With PBEsol, we obtain for the (0 1 0) surface of Hf-Zr-In compound HfZrIn2 (P2_1/m) (d_slab = 6.1 Å) a work function of 4.2 eV.
Calculations on the (1 1 0) surface of niobium arsenide (NbAs2) (I4/mmm) (d_slab = 7.2 Å) with r²SCAN yield a work function of 4.5 eV.
Calculations on a sheet of Zr2TeSe3 with PBEsol yield a work function of 5.0 eV.
With PBE, we obtain for a sheet of molybdenum rhenium sulfide (MoReS4) (Cm) (number of layers: 1) a work function of 4.5 eV.
Calculations on the (0001) surface of iron oxide (Fe2O3) (R-3c) (d_slab = 6.6 Å) with LDA yield a work function of 4.7 eV. Measurements on it find a work function of 5.4 eV (α, single crystal, (0001) face, polished and annealed).
With LDA, we obtain for the (11-20) Tl2VCS surface (P-6m2) (d_slab = 5.1 Å) a work function of 4.0 eV.
With r²SCAN, we obtain for the (0 0 1) face-centered cubic La surface (d_slab = 10.3 Å) a work function of 2.7 eV. Experiment gives La (P63/mmc) a work function of 3.3 eV (value at 0 K).
With LDA, we obtain for the (0 1 0) surface of tantalum niobium carbide (Ta2NbC3) (Immm) (d_slab = 6.7 Å) a work function of 3.7 eV.
Calculations on the (0 1 0) surface of Ir-Rh compound Ir3Rh (C2/m) (d_slab = 4.1 Å) with r²SCAN yield a work function of 4.7 eV.
Calculations on the (1 1 0) fluorite-type CoSi2 surface (Fm-3m) (d_slab = 7.5 Å) with PBE yield a work function of 4.8 eV. Experiment gives CoSi2 (Fm-3m) a work function of 4.4 eV.
With PBE, we obtain for the (1 0 0) surface of iridium telluride (IrTe2) (C2/m) (d_slab = 10.0 Å) a work function of 4.7 eV. Experimentally, IrTe2 (P-3m1) has a work function of 5.3 eV (single crystal, (001) face, 298 K, photoemission secondary-electron edge).
Calculations on the (1 1 0) surface of Ta-Ti compound Ta3Ti (Fm-3m) (d_slab = 7.0 Å) with PBE yield a work function of 4.7 eV.
Calculations on the (10-10) surface of palladium telluride (PdTe2) (P-3m1) (d_slab = 14.2 Å) with RPBE yield a work function of 4.7 eV.
With PW91, we obtain for the (1 1 0) surface of manganese iron palladium silicide (MnFePdSi) (F-43m) (d_slab = 4.1 Å) a work function of 4.5 eV.
Calculations on the (0 1 0) surface of Pd-Au-Sn compound PdAuSn8 (C222) (d_slab = 17.7 Å) with RPBE yield a work function of 3.9 eV.
With PW91, we obtain for the (110) surface of YSc4N5 (I4/mmm) (9.1 Å film) (remark: doubtful) a work function of 3.0 eV.
With AM05, we obtain for a (100) film of Ta-W compound TaW (thickness ≈ 8 Å, V substituted for the outermost Ta) a work function of 3.6 eV.
With LDA, we obtain for the (1 0 0) surface of Pd-Cu compound Pd5Cu2 (C2/m) (d_slab = 16.4 Å) a work function of 5.2 eV.
Calculations on the (11-20) surface of barium calcium gallium phosphide (BaCaGa4P4) (P-3m1) (d_slab = 5.9 Å) with revPBE yield a work function of 3.5 eV.
With WC, we obtain for the (10-11) t-Te surface (d_slab = 9.6 Å) a work function of 4.4 eV. Measurements on Te (P3121) find a work function of 4.7 eV (polycrystal, preferred literature value).
Calculations on a (010) film of Pt2GeSi (thickness: approx. 12 Å, indexing: ordered cell, substitution: Pd for outermost Ge) with PBEsol yield a work function of 4.9 eV.
Calculations on the (1 0 0) PtPdGeSi surface (Pmn2_1) (d_slab = 5.3 Å) with PW91 yield a work function of 4.7 eV.
Calculations on a (100) film of hafnium titanium silicide (HfTiSi2) (thickness: approx. 7 Å, indexing: ordered cell, substitution: Zr for outermost Ti) with r2SCAN+rVV10 yield a work function of 3.6 eV.
With PBEsol, we obtain for the (11-20) surface of Ba-Ag-Ga compound BaAg2Ga (R-3m) (d_slab = 6.9 Å) a work function of 3.3 eV.
Calculations on a (110) film of Sc2BC2 (thickness ≈ 9 Å, Ga substituted for the outermost Sc) with PBEsol yield a work function of 5.0 eV.
Calculations on the (0 1 0) surface of niobium tungsten silicide (Nb3WSi8) (Immm) (d_slab = 4.1 Å) with PBE yield a work function of 4.4 eV.
With PBEsol, we obtain for the (11-20) surface of cesium cadmium arsenide (CsCd4As3) (R-3m) (d_slab = 6.7 Å) a work function of 4.1 eV.
With r²SCAN, we obtain for the (1 1 0) L10 PdAu surface (P4/mmm) (d_slab = 8.0 Å) a work function of 5.3 eV.
Calculations on the (0 1 0) surface of Ni-Au-Ag compound Ni2AuAg (C2/m) (d_slab = 4.2 Å) with LDA yield a work function of 4.9 eV.
Calculations on the (0 1 0) surface of Co-Fe compound CoFe (Cmmm) (d_slab = 12.1 Å) with PBE yield a work function of 4.9 eV.
With PBEsol, we obtain for the (001) surface of NiAl2 (Immm) (16.0 Å film) a work function of 4.2 eV.
With LDA, we obtain for the (1 0 0) W4BO surface (I-4m2) (d_slab = 4.4 Å) a work function of 4.6 eV.